DFT results

## Fe2CoPtNi2 [P4mm]
r2SCAN meta-GGA results
net magnetization: 1.56 μB/atom

## Ti2NiAl3 [P63/mmc]
DFT (PBEsol) results
theoretical energy band gap: 0.00 eV

## Ag4Zn [C2/m], In substituting for Zn, 1 in 7
vdW-DF results
near-Fermi-level density of states (DOS, window half-width ≈ 0.4 eV): 0.256 states/eV per atom

## IrSnSe4 [C2/m]
rVV10 results
bulk modulus: 46 GPa

## Mg2Co3Ga, slab model of the (10-10) surface, with a thickness of about 8 Å, orientation given in the ordered crystal's own axes
HSE06 hybrid DFT results
near-Fermi-level density of states (DOS, window half-width ≈ 0.2 eV): 0.316 states/eV per atom
near-E_F spin polarization: 8.84 %
largest on-site spin moment: 1.960 μ_B

## CsRhSe2 [P-3m1], neutral Rh interstitial (Rh(i)), calculated in a cell of 36 atoms
DFT (PBEsol) results
remark: doubtful
net spin magnetic moment per cell: 0.225 μ_B
largest on-site spin moment: 0.073 μ_B

## TiTaC [P3m1]
r2SCAN meta-GGA results
formation energy: -0.72 eV/atom

## LaTaN2O [Pmc21], neutral Ta vacancy, 40-atom cell
DFT (PBEsol) results
remark: doubtful: the moment doesn't fit the electron count, so bands are partly filled on this k-mesh
theoretical widest gap in the density of states around E_F: 0.738 eV
theoretical E_LUMO − E_HOMO: 0.000 eV
expt.: undoped LaTaN2O (phase not stated): optical gap 2.0 eV (powder, diffuse reflectance onset)

## Pt2Cu3 [P4/mmm]
EAM (force field) results
remark: doubtful: it relaxed to a cell whose proportions differ from the given one's by over 8%
bulk modulus: 164 GPa

## CdIn2SnAs2P2 [Fmm2]
r2SCAN meta-GGA results
theoretical density: 5.172 g/cc
mean distance to the closest neighbouring atom: 2.570 Å
lattice constant a: 8.508 Å
lattice parameter b: 8.515 Å
length of lattice vector c: 11.92 Å
mean interatomic distance between arsenic and its 4 nearest neighbouring atoms: 2.630 Å

## L12 PuPd3 [Pm-3m]
r2SCAN meta-GGA results
theoretical energy band gap: 0.00 eV
expt.: band gap 0 eV (a metal, no gap)

## Mo2SSe2Te [Cm]
PET-OMat-S+D3(BJ) (machine-learned potential) results
minimum optical phonon frequency ω_min at the Γ point (imaginary modes negative): 101.5 cm-1

## TaCr2 [Fd-3m], Au-on-Ta substitution (Au(Ta)), substituted fraction x = 1/8
DFT (PBEsol) results
near-Fermi-level density of states (DOS, window half-width ≈ 0.4 eV): 0.948 states/eV per atom

## Hf5Mo5Ge6 [P321], Al-on-Ge substitution (Al(Ge)) (next to 2 Ge, 5 Hf and 4 Mo), substituted fraction x = 1/12
r2SCAN meta-GGA results
lattice constant a: 7.733 Å
length of lattice vector c: 5.289 Å
mean dopant-site bond length (CN = 11): 2.807 Å
volumetric strain based on volume per atom: 0.209 %

## CaRu2O6 [P-31m]
DFT (PBEsol) results
formation energy: -1.54 eV/atom

## ordered W0.875Mo0.125N [P2], neutral W vacancy defect (Vac(W)) (site 3 of 4), calculated in a cell of 32 atoms
HSE06 hybrid DFT results
near-Fermi-level density of states (DOS, window half-width ≈ 0.4 eV): 0.359 states/eV per atom

## Cs4Au3Ag [Pmm2], neutral Cs vacancy defect (Vac(Cs)) (next to 7 Au), calculated in a cell of 32 atoms
HSE06 hybrid DFT results
theoretical E_LUMO − E_HOMO: 0.000 eV

## SrLaAsS [R3m], (11-20) facet, 6.5-Å-thick slab
SCAN+rVV10 results
ionization energy: 3.58 eV

## ZrTa5Al2C4 [P-3m1], V substituting for Ta (site 3 of 3), 1 in 20
r2SCAN meta-GGA results
substitutional energy: 0.68 eV

## 3R-ScAgO2
HSE06 hybrid DFT results
theoretical widest gap in the density of states around E_F: 3.540 eV
theoretical E_LUMO − E_HOMO: 3.540 eV
expt.: optical gap 3.8 eV (powder, diffuse reflectance)

## thortveitite-type indium germanate, Cr-on-In substitution (Cr(In)), substituted fraction x = 1/6
r2SCAN meta-GGA results
theoretical widest gap in the density of states around E_F: 1.722 eV
theoretical E_LUMO − E_HOMO: 1.722 eV
expt.: undoped In2Ge2O7 (C2/m): band gap 4.43 eV

## silica (SiO2) [P1], neutral O vacancy defect (Vac(O)) (site 2 of 8), calculated in a cell of 24 atoms
DSH results
theoretical widest gap in the density of states around E_F: 9.342 eV
theoretical E_LUMO − E_HOMO: 9.342 eV
expt.: undoped SiO2 (phase not stated): band gap 9.0 eV (300 K)

## Ag2AlBSe4 [I-4], (100) facet, 14.4-Å-thick slab
r2SCAN meta-GGA results
theoretical smallest valence-to-conduction band gap at the same k-point: 1.199 eV

## YIrO4 [P21/c], (001) facet, 3.6-Å-thick slab
HSE06 hybrid DFT results
theoretical smallest valence-to-conduction band gap at the same k-point: 2.086 eV